When InFe2P (space group P21) ((100) biaxial strain, ε = -2.4%) is calculated with LAK, the net magnetic moment is 1.0 μB per atom.
When TaFeCaPbO6 (space group F-43m) is calculated with AM05+U, the net magnetic moment is 0.5 μB per atom.
We ran PBE on orthorhombic ScGdO3 (-1.5% strain applied along the [100] axis) and found that its net magnetic moment is 1.4 μB per atom.
When RuVBa2O6 (space group P4/mmm) (shear strain of +1.2% between the [100] and [001] directions) is calculated with PBE (remark: doubtful), the net magnetic moment is 0.1 μB per atom.
We ran rev-vdW-DF2 on CrBr3 (space group R-3) (-1.5% biaxial strain in the (0001) plane, other dimensions held) and found that its net magnetic moment is 0.8 μB per atom. As measured, CrBr3 (R-3) has a net moment of 0.75 μB/atom (by SQUID magnetometry, on single crystals).
When tetragonal RuSrO3 (space group I4/mcm) ((001) biaxial strain, ε = -1.6%) is calculated with PW91, the net magnetic moment is 0.3 μB per atom. Measurements on unstrained RuSrO3 (perovskite) find a saturation moment per atom of 0.32 μB (approximate, ground state).
When cubic VSrO3 (space group Pm-3m) (ferromagnetic order) is calculated with r2SCAN (remark: doubtful), the net magnetic moment is 0.2 μB per atom.
When tetrataenite (FeNi) (-1.5% strain applied along the [001] axis) is calculated with LAK, the net magnetic moment is 1.8 μB per atom. In the lab, unstrained Fe0.5Ni0.5 (alloy, Fm-3m) shows a saturation moment per atom of 1.65 μB (magnetisation).